DFT results

With PET-OMat-S (machine-learned potential), we obtain for tetragonal BeCdGe2As4 (I-4) a C44 of 42.41 GPa, a Voigt-Reuss-Hill Poisson ratio ν_VRH of 0.261, a polycrystalline longitudinal elastic wave velocity vl of 4.510 km/s, an aggregate shear-wave velocity VS of 2.564 km/s and an elastic Debye temperature θD of 297.4 K.
With LDA, we obtain for tetragonal BeAuVO4 (I-4) (in the BeAgVO4 lattice) a frequency of the lowest Γ-point optical mode (negative values denote imaginary frequencies) of -74.49 1/cm.
With HSE12s, we obtain for orthorhombic CuZn2Al (Pmm2) an atomic volume of 14 Å³ per atom.
With HSE06+D3(BJ), we obtain for Al2Sn4O11 (P-1) an incompressibility of 163 GPa.
With PBEsol+D3, we obtain for SrMg2AsSb (P3m1) a ΔHf of -0.9 eV/atom.
With r²SCAN, we obtain for Mg3BN3 (P4/mmm) (+3% biaxial strain in the (001) plane) an atomic volume of 11 Å³ per atom. When unstrained Mg3BN3 (P63/mmc) is measured, the volume is 12.46 Å³/atom (diffraction).
With r2SCAN+D3(BJ)-ATM, we obtain for K2Ca2BiAs (P4mm) (remark: doubtful: it includes the strain energy of another functional's geometry) a ΔHf of -1.0 eV/atom.
With HSE06+D3(BJ), we obtain for triclinic C5H3ClN2O2 (P1) (under 2 GPa pressure) a calculated band gap Eg of 3.6 eV.